DFT results

formula; space group; system; functional; remark; result; measured
CoNbSe4; P-6m2, no. 187; -; rev-vdW-DF2; -; E_f -0.52 eV per atom; -
La3Mn5TiO14; P321, no. 150; -; r²SCAN; -; maximum local spin moment 4.070 μ_B; -
B2 NiAl; -; -; PBEsol; -; "D(E) averaged from about 0.2 eV below to about 0.2 eV above EF 0.413 states/eV per atom; Fermi-surface average of vF 7.029 10⁵ m/s; polarization-averaged intraband plasma energy 7.237 eV; (ρλ)_avg over directions 7.277 10⁻¹⁶ Ω m²"; -
HfZrNb2W2; Pmma, no. 51; -; LDA; -; volume 18.2 Å^3/atom; -
ordered Mg0.5Zn0.5O; P4/mmm, no. 123; -3% uniaxial strain along [110]; PBE; -; calculated energy band gap 1.56 eV; Mg0.5Zn0.5O (alloy, P63mc): band gap = 4.5 eV (film)
Hf5C2N3; R-3m, no. 166; -1.2% biaxial strain in the (0001) plane; PBE; -; volume 11.8 Å^3/atom; -
FeCuO4; Amm2; -; LDA; -; net magnetic moment μ 0.08 μB per atom; -
YTiO3; Pm-3m, no. 221; on the lattice of YAlO3; LDA (VWN); -; calculated energy band gap 0.00 eV; unstrained YTiO3 (Pnma): band gap = 1.0 eV (Mott gap, approximate)
PbSi3C3Sn; P3m1; -; PET-OMAD-S (machine-learned potential); -; volume 15.7 Å^3/atom; -
FeNiB2; P21/m, no. 11; +1.6% uniaxial strain along [001], other dimensions held; PBEsol; -; "avg. NN distance rNN 1.950 Å; minimum first-shell distance around Fe 2.088 Å; largest Fe–ligand distance in the first coordination shell 2.138 Å"; -
MnFeNi2; Pmmm, no. 47; -3.6% biaxial strain in the (001) plane; SevenNet-l3i5 (machine-learned potential); -; "strain energy 28.96 meV/atom; average of the two in-plane principal stresses (tension taken as positive) -12.02 GPa"; -
KAg2PS4; I-42m, no. 121; -; PBE; -; volume 23.4 Å^3/atom; volume = 22.56 Å³/atom (diffraction)
KCs3BrICl2; P4/mmm, no. 123; -; PBE; -; E_f -1.83 eV per atom; -
InCu7O4; C2/m; -; mBJ; -; calculated energy band gap 0.77 eV; -
Cu2GaAl2; P3m1; at 6 GPa; LDA (VWN); -; calculated energy band gap 0.00 eV; -
Au; Im-3m; -; r²SCAN; -; "D(E) averaged from about 0.2 eV below to about 0.2 eV above EF 0.276 states/eV per atom; Fermi-surface average of vF 14.55 10⁵ m/s"; -
ScNb3; P2/m, no. 10; -3% uniaxial strain along [100]; PET-OMat-S (machine-learned potential); -; volume 19.1 Å^3/atom; -
MnNiP; P-62m, no. 189; -; TPSS; -; "D(E) averaged from about 0.2 eV below to about 0.2 eV above EF 0.597 states/eV per atom; spin polarization around the Fermi energy -56.83 %; maximum local spin moment 2.409 μ_B"; -
Pt3IrSi4; Pm, no. 6; -; PET-OMat-S (machine-learned potential); -; B0 187 GPa; -
MoGeSi; I4mm; +2.4% biaxial strain in the (110) plane; MACE-MPA-0 (machine-learned potential); -; "strain energy 21.85 meV/atom; average of the two in-plane principal stresses (tension taken as positive) 9.388 GPa"; -
YLuSi2O7; C2/m; -1% biaxial strain in the (100) plane; PET-OMat-S (machine-learned potential); -; volume 12.9 Å^3/atom; -
TiSi; Cmmm, no. 65; started as Amm2; PBE; doubtful: it includes the strain energy of another functional's geometry; E_f -0.52 eV per atom; TiSi (Pnma): formation enthalpy = -39.2 kcal/mol (298 K)
ordered Ge0.375Si0.625; P3m1, no. 156; +1.8% shear strain between [1-100] and [11-20]; GFN1-xTB (tight binding); -; "strain energy 1.023 meV/atom; τ_shear 0.783 GPa"; -
SrZnAl2As; P3m1, no. 156; -; MACE-MPA-0 (machine-learned potential); -; B0 40 GPa; -